Computed values

KSCN (Pbcm) was studied in r²SCAN (remark: without LO-TO splitting), where its top zone-centre optical mode equals 2084 cm^-1.
Within r²SCAN+rVV10, rhombohedral Tl4InBrCl4 (R-3m) (remark: without LO-TO splitting) is found to have a top zone-centre optical mode of 140 cm^-1.
cubic ReSeS (F-43m) was studied in r²SCAN (remark: without LO-TO splitting), where its top zone-centre optical mode equals 473 cm^-1.
Within r²SCAN, BiIrTe (P213) (remark: without LO-TO splitting) is found to have a top zone-centre optical mode of 182 cm^-1.
Within r²SCAN, cubic Na2CaGeO4 (P2_13) (remark: without LO-TO splitting) is found to have a top zone-centre optical mode of 843 cm^-1.
Within r²SCAN, tetragonal BeAl2S4 (I-42m) (remark: without LO-TO splitting) is found to have a top zone-centre optical mode of 530 cm^-1.
Within r²SCAN, Na2Li(NO3)3 (Cc) (remark: without LO-TO splitting) is found to have a top zone-centre optical mode of 1451 cm^-1.
Within r²SCAN+rVV10, cubic Cs2TlBi (Fm-3m) (remark: without LO-TO splitting) is found to have a top zone-centre optical mode of 73 cm^-1.
Within GGA-PBEsol, orthorhombic NaZr2N3 (Immm) (remark: without LO-TO splitting) is found to have a top zone-centre optical mode of 612 cm^-1.
Within r²SCAN, BeCN2 (Pc) (remark: without LO-TO splitting) is found to have a top zone-centre optical mode of 1569 cm^-1.
orthorhombic KCaBr3 (Cmcm) was studied in r²SCAN+rVV10 (remark: without LO-TO splitting), where its top zone-centre optical mode equals 228 cm^-1.
Within r²SCAN, monoclinic Na2LiB3O6 (C2/c) (remark: without LO-TO splitting) is found to have a top zone-centre optical mode of 1583 cm^-1.
monoclinic KNO3 (C2/c) was studied in r²SCAN (remark: without LO-TO splitting), where its top zone-centre optical mode equals 1418 cm^-1.
Within r²SCAN+rVV10, monoclinic TiOF2 (Cc) (remark: without LO-TO splitting) is found to have a top zone-centre optical mode of 976 cm^-1.
Within r²SCAN+rVV10, hexagonal Rb6ZnTe4 (P6_3mc) (remark: without LO-TO splitting) is found to have a top zone-centre optical mode of 142 cm^-1.
orthorhombic KYHgTe3 (Cmcm) was studied in r²SCAN+rVV10 (remark: without LO-TO splitting), where its top zone-centre optical mode equals 176 cm^-1.
Within HSE, trigonal ThTi2O6 (P-31m) (remark: without LO-TO splitting) is found to have a top zone-centre optical mode of 741 cm^-1. When ThTi2O6 (brannerite (monoclinic), C2/m) is measured, the highest zone-centre phonon is 765 cm⁻¹ (ceramic, Raman spectroscopy).
Ga2Sb2Te5 (P3m1) was studied in r²SCAN+rVV10 (remark: without LO-TO splitting), where its top zone-centre optical mode equals 277 cm^-1.
orthorhombic Lu(BF4)F2 (Pbca) was studied in r²SCAN (remark: without LO-TO splitting), where its top zone-centre optical mode equals 1174 cm^-1.
Within r²SCAN+rVV10, LiZrNSe (Pmmn) (remark: without LO-TO splitting) is found to have a top zone-centre optical mode of 646 cm^-1.
Ga2O3 (P21) was studied in r²SCAN (remark: without LO-TO splitting), where its top zone-centre optical mode equals 776 cm^-1. When Ga2O3 (β, C2/m) is measured, the highest zone-centre phonon is 766.7 cm⁻¹ (298 K, Ag(10), highest Raman-active mode).
CsCuMg2Te3 (Ama2) was studied in r²SCAN+rVV10 (remark: without LO-TO splitting), where its top zone-centre optical mode equals 313 cm^-1.
Within r²SCAN+rVV10, tetragonal ordered Na0.5Li0.5F (P-4m2) (remark: without LO-TO splitting) is found to have a top zone-centre optical mode of 482 cm^-1.
Within GGA-PBEsol, orthorhombic PbS (Cmcm) (remark: without LO-TO splitting) is found to have a top zone-centre optical mode of 208 cm^-1. In experiments on PbS (Fm-3m), the highest zone-centre phonon is 65.04 cm⁻¹ (300 K, zone-centre TO phonon).